{"compound": "MgO (magnesium oxide)", "system": "-1% axial strain in the [001] direction", "method": "rigid-ion Morse (force field)", "volume [Å^3/atom]": 9.5, "measured": "unstrained MgO (Fm-3m): volume 9.35 Å³/atom (300 K, diffraction)"}
{"compound": "CdZnHg2STe3", "space_group": "Amm2", "method": "Stillinger-Weber (force field)", "volume [Å^3/atom]": 30.0}
{"compound": "HgHfF6", "space_group": "R-3", "method": "DFT-r2SCAN", "remark": "doubtful: it relaxed to a cell whose proportions differ from the given one's by over 8%", "volume [Å^3/atom]": 16.3}
{"compound": "FrPtCl6", "space_group": "R-3m", "method": "PET-MAD-S 1.6 (machine-learned potential)", "volume [Å^3/atom]": 29.4}
{"compound": "ordered AlP0.25As0.75", "space_group": "P-4m2", "method": "DFT-r2SCAN", "volume [Å^3/atom]": 22.3}
{"compound": "HgAg2SiTe4", "space_group": "I-42m", "method": "PET-OMat-S+D3(BJ) (machine-learned potential)", "volume [Å^3/atom]": 30.9}
{"compound": "Ca2CuO3 (dicalcium cuprate)", "space_group": "Immm", "system": "-3% axial strain in the [100] direction", "method": "DFT-PBEsol", "volume [Å^3/atom]": 11.9, "measured": "unstrained Ca2CuO3 (Immm): volume 12.56 Å³/atom (diffraction)"}
{"compound": "Na2TiCrTe4", "space_group": "P2/m", "method": "r2SCAN+rVV10", "volume [Å^3/atom]": 26.4}
{"compound": "PbHg2ZnTe4", "space_group": "Pmm2", "method": "optB86b-vdW", "volume [Å^3/atom]": 36.2}
{"compound": "MgZrAuAg", "space_group": "F-43m", "method": "MS-PBEl", "volume [Å^3/atom]": 18.7}
{"compound": "AgZnSO4F", "space_group": "C2/c", "method": "DFT-HSE06", "volume [Å^3/atom]": 12.5}
{"compound": "CuS (copper(II) sulfide)", "space_group": "Fm-3m", "method": "BLYP", "volume [Å^3/atom]": 15.9, "measured": "CuS (P63/mmc): volume 17.01 Å³/atom (diffraction)"}
{"compound": "LuSbO4", "space_group": "I41/a", "method": "vdW-DF2", "volume [Å^3/atom]": 13.2}
{"compound": "Cu4Zn2Si2Se5S3", "space_group": "P1", "method": "PET-OMat-S (machine-learned potential)", "volume [Å^3/atom]": 20.4}
{"compound": "Heusler Co2MnGa", "space_group": "Fm-3m", "system": "+1.5% axial strain in the [111] direction", "method": "PET-OMat-S (machine-learned potential)", "volume [Å^3/atom]": 11.6}
{"compound": "Sc3NbO", "space_group": "Pm-3m", "method": "DFT-PBEsol", "volume [Å^3/atom]": 16.7}
{"compound": "Sr3Ca2ZnN3Cl3", "space_group": "Cm", "method": "PET-MAD-S 1.6+D3(BJ) (machine-learned potential)", "volume [Å^3/atom]": 19.9}
{"compound": "InGaAl3Sb5", "space_group": "Imm2", "method": "BEEF-vdW", "volume [Å^3/atom]": 31.8}
{"compound": "YNbO4", "space_group": "P2/c", "method": "optB86b-vdW", "volume [Å^3/atom]": 12.3, "measured": "YNbO4 (C2/c): volume 12.22 Å³/atom (diffraction)"}
{"compound": "awaruite (Ni3Fe)", "system": "-3% axial strain in the [110] direction", "method": "DFT-PBEsol", "volume [Å^3/atom]": 10.5, "measured": "unstrained Ni3Fe (Pm-3m): volume 11.14 Å³/atom (diffraction)"}
{"compound": "LaCo2B2", "space_group": "I4/mmm", "method": "DFT (LDA)", "volume [Å^3/atom]": 12.5}
{"compound": "CdHe2TiF6", "space_group": "Fm-3m", "method": "DFT (LDA)", "volume [Å^3/atom]": 13.0}
{"compound": "Mg5VO6", "space_group": "C2/m", "method": "vdW-DF2", "volume [Å^3/atom]": 10.0}
{"compound": "Pd2GaAl2", "space_group": "P-3m1", "method": "DFT (LDA)", "volume [Å^3/atom]": 15.5}
{"compound": "Ga2In2AlN5", "space_group": "R-3m", "method": "DFT-HSE06", "volume [Å^3/atom]": 10.4}
{"compound": "PdPt4Ag4", "space_group": "I4/mmm", "method": "EAM (force field)", "volume [Å^3/atom]": 15.2}
{"compound": "V3Sn", "space_group": "P4/mmm", "method": "AM05", "volume [Å^3/atom]": 14.8, "measured": "V3Sn (Pm-3n): volume 15.39 Å³/atom (diffraction)"}
{"compound": "Nb4Rh4Sn3Sb", "space_group": "P-43m", "system": "+1% biaxial strain in the (111) plane", "method": "DFT-r2SCAN", "volume [Å^3/atom]": 19.8}
{"compound": "Hf2ZrTiN2", "space_group": "Amm2", "method": "OFR2", "volume [Å^3/atom]": 14.6}
{"compound": "Ga4PAs2Sb", "space_group": "R3m", "method": "DFT (LDA)", "volume [Å^3/atom]": 22.9}
{"compound": "Fr2TlInI6", "space_group": "Fm-3m", "method": "PET-MAD-S 1.6+D3(BJ) (machine-learned potential)", "volume [Å^3/atom]": 46.5}
{"compound": "Ni2ZrGe2", "space_group": "I4/mmm", "method": "optB88-vdW", "volume [Å^3/atom]": 15.2}